{"compound": "MgCrBr6", "space_group": "R-3", "method": "r²SCAN", "remark": "doubtful: it includes the strain energy of another functional's geometry", "formation energy per atom [eV per atom]": -1.2}
{"compound": "CrIr3", "space_group": "Pm-3m", "system": "-0.75% uniaxial strain along [111]", "method": "PBEsol+DMFT", "maximum PM-phase persistent d-shell moment [μ_B]": 1.086, "largest instantaneous d-shell magnetic moment [μ_B]": 2.298, "quasiparticle mass enhancement": 1.784}
{"compound": "Mg3Zn3Se4Te2", "space_group": "P3m1", "method": "r²SCAN", "average volume per atom [Å^3/atom]": 27}
{"compound": "Ca3HfGeO7", "space_group": "I4mm", "method": "HSE06", "computed band gap Eg [eV]": 4.6}
{"compound": "Cu4Si", "space_group": "I4/m", "system": "+1% uniaxial strain along [110]", "method": "PBEsol", "density of states within about 0.2 eV of the Fermi energy [states/eV per atom]": 0.260, "energy relative to the unstrained structure [meV per atom]": 0.560, "longitudinal stress in uniaxial tension (+) or compression (−) [GPa]": 1.426}
{"compound": "LaAg2GeSb", "space_group": "P4/nmm", "method": "HSE06", "remark": "doubtful", "density of states within about 0.2 eV of the Fermi energy [states/eV per atom]": 0.095}
{"compound": "Ca2Si3O8", "space_group": "C2/m", "system": "-1% biaxial strain in the (001) plane", "method": "PBEsol+D3(BJ)", "computed band gap Eg [eV]": 4.5}
{"compound": "S", "space_group": "C2/c", "system": "-1.5% biaxial strain in the (100) plane", "method": "r2SCAN+D3(BJ)", "directionally averaged hole effective mass (harmonic mean) [m_e]": 2.011, "energy relative to the unstrained structure [meV per atom]": 0.696, "average in-plane normal stress (+ tensile, − compressive) [GPa]": -0.241}
{"compound": "TaMo4Se10", "space_group": "P1", "method": "rev-vdW-DF2", "density of states within about 0.4 eV of the Fermi energy [states/eV per atom]": 0.372}
{"compound": "TiSe3", "space_group": "Cmcm", "method": "r2SCAN+D3(BJ)", "computed band gap Eg [eV]": 0.0}
{"compound": "NbV3Rh12", "space_group": "Im-3m", "method": "mBEEF", "density of states within about 0.4 eV of the Fermi energy [states/eV per atom]": 0.597}
{"compound": "C6H14P4O4Te2", "space_group": "P-1", "system": "-1.2% biaxial strain in the (001) plane", "method": "DD-r2SCANH", "computed direct gap Eg,dir [eV]": 1.684}
{"compound": "CHN5O3", "space_group": "Cc", "system": "-2.4% uniaxial strain along [001]", "lab value": "CHN5O3 (Cc): a = 7.995, b = 9.14, c = 6.227 Å (single crystal, 173 K, single-crystal X-ray diffraction, on the paper's own axes)", "method": "HSE06+D3", "lattice parameter along the a axis [angstrom]": 8.023, "lattice parameter c [angstrom]": 6.162, "volumetric mass density [g/cm³]": 1.923, "avg. NN distance rNN [angstrom]": 1.221, "minimum first-shell coordination distance d_min of O [angstrom]": 1.013, "longest O–neighbour distance in the first coordination sphere [angstrom]": 1.218}
{"compound": "γ-TeO2", "system": "+6.75% shear strain between [010] and [100]", "lab value": "unstrained TeO2 (P41212): band gap 3.58 eV (powder, 295 K, diffuse reflectance)", "method": "HSE06", "computed band gap Eg [eV]": 4.1}
{"compound": "RuF2Cl2", "space_group": "Cmmm", "system": "on the lattice of RuF2Br2", "method": "r2SCAN+rVV10", "net spin moment [Bohr magnetons per atom]": 0.4}
{"compound": "Cs2LiCrH6", "space_group": "P-3m1", "system": "spins alternating (0001) planes", "method": "revTPSS", "net spin moment [Bohr magnetons per atom]": 0.0}